1. BaCo2F6 (space group P-31m): LDA+SOC net magnetic moment μ 0.67 μB/atom
2. TiZrB4 (space group P6/mmm): PET-OMAD-S (machine-learned potential) formation enthalpy -1.09 eV/atom
3. GaAl3P3Sb (space group Pmm2): DD-RSH-CAM calculated min. direct gap 1.537 eV
4. Be2CuAlTe4 (space group I-42m): HSE06 calculated min. direct gap 2.477 eV, directional harmonic mean hole mass ⟨1/mh*⟩⁻¹ 0.302 m0
5. CdHgZn2Se4 (space group R3m): PBEsol (remark: without LO-TO splitting) highest phonon wavenumber at q = 0 (without LO–TO splitting) 222 cm⁻¹
6. W8Al3C (space group P422): PBEsol volume 14.2 Å³/atom
7. PbFCl-type lanthanum fluoride selenide: LDA (remark: without LO-TO splitting) highest phonon wavenumber at q = 0 (without LO–TO splitting) 304 cm⁻¹
8. copper nitride (space group P6_322): SG4 calculated band gap Eg 0.00 eV; vs observed: Cu3N (phase not stated): optical gap = 1.48 eV (powder, direct gap, Cu second phase present)
9. MgAg2SiSe4 (space group I-4): HSE06 electron effective mass m* 0.17 m0
10. Ba3SiSe2S2O (space group Cm): r2SCAN ε∞ (isotropic average) 4.430, n∞ (orientational average) 2.105
11. LaScIn2O6 (space group R-3), same cell size and shape as LaAlIn2O6: PBEsol (remark: without LO-TO splitting) highest phonon wavenumber at q = 0 (without LO–TO splitting) 653 cm⁻¹
12. La3Ti3Al2C2 (space group Fmmm): PBEsol bulk modulus B 90 GPa
13. Cu2SiS3 (space group Cmc2_1): LDA calculated min. direct gap 1.450 eV; vs observed: Cu2SiS3 (Cc): band gap = 2.56 eV (powder)
14. SrCaAu2Zn (space group Imm2): HSE06 calculated band gap Eg 0.00 eV
15. ZrFeRhGa (space group F-43m), +0.75% equibiaxial strain in (001): PBEsol (remark: without LO-TO splitting) highest phonon wavenumber at q = 0 (without LO–TO splitting) 226 cm⁻¹
16. Zn2ScSn (space group P4/mmm): SOGGA average DOS within approximately ±0.2 eV of the Fermi level 0.285 states/eV per atom, average vF 8.306 10⁵ m/s, polycrystalline shear modulus in the Voigt-Reuss-Hill approximation 58.88 GPa, VRH Young's modulus 144.3 GPa, elastic stiffness coefficient c11 162.3 GPa, elastic stiffness coefficient c12 62.43 GPa
17. CdHgSSe (space group P3m1): PET-OMat-S (machine-learned potential) formation enthalpy -0.40 eV/atom
18. Ca2C4N4SeS3 (space group P1): MACE-MPA-0+D3(BJ) (machine-learned potential) (remark: doubtful: the cell and its end members may not have kept one structure) E_mix (ref. CaC2N2S2 and CaC2N2Se2, both C2/c) 4.229 meV per atom
19. SrAgP (space group P-6m2): PBEsol elastic stiffness coefficient c13 25.82 GPa, elastic stiffness coefficient c33 94.02 GPa, elastic stiffness coefficient c44 27.57 GPa, ħω_p (directional average) 1.866 eV, bare in-plane plasma frequency ωp,ab 2.031 eV, unscreened plasma frequency along c 1.482 eV
20. PdAl (space group R-3m): MACE-MPA-0 (machine-learned potential) maximum zone-centre vibrational frequency of the computational cell 259.7 cm⁻¹
21. AgCuZn2 (space group Pmmn): vdW-DF2 average DOS within approximately ±0.4 eV of the Fermi level 0.315 states/eV per atom
22. MoV2C2 (space group R-3m), same cell size and shape as ZrV2C2: PET-MAD-S 1.6 (machine-learned potential) frequency of the lowest Γ-point optical mode (negative values denote imaginary frequencies) 155.8 cm⁻¹
23. wurtzite zinc selenide (space group P6_3mc): PBEsol on HSE06 bands+SOC μh (⊥ c, 300 K) 73.17 cm²/(V s), c-axis hole mobility at 300 K 42.42 cm²/(V s), hole mobility parallel to the applied stress at 300 K 73.17 cm²/(V s), 300 K mobility of holes averaged over directions perpendicular to the stress 57.80 cm²/(V s); vs observed: ZnSe (F-43m): hole mobility = 28 cm²/(V s) (298 K), hole mobility = 28 cm²/(V s) (300 K, undoped); ZnSe (phase not stated): hole mobility = 28 cm²/(V s) (300 K, zincblende and wurtzite not distinguished)
24. ZnScGaSe3Te (space group P1): r2SCAN calculated min. direct gap 2.167 eV
25. PtZr3SSe7 (space group P3m1): TM (remark: doubtful: it includes the strain energy of another functional's geometry) formation enthalpy -1.17 eV/atom
26. ordered Zr0.5Ti0.5Si (space group Amm2): HSE06 (remark: doubtful: it includes the strain energy of another functional's geometry) formation enthalpy -0.88 eV/atom
27. 2H-aluminum phosphide, under an applied pressure of 6 GPa: PBEsol+D3(BJ) calculated min. direct gap 2.548 eV; vs observed: AlP (zincblende, F-43m) at ambient pressure: smallest direct gap = 3.62 eV (298 K)
28. Al5P2As2Sb (space group R3m): GFN1-xTB (tight binding) volume 22.1 Å³/atom
29. Ga4C3 (space group R-3m): PBEsol volume 12.2 Å³/atom
30. Co2FeAl (space group Fm-3m), +0.75% axial strain in the [111] direction: HSE06 calculated band gap Eg 0.00 eV
31. BaSr3AsSe2I (space group Pm): PBEsol bulk modulus B 38 GPa
32. Ti2Pd2GeSi (space group R3m): WC volume 16.8 Å³/atom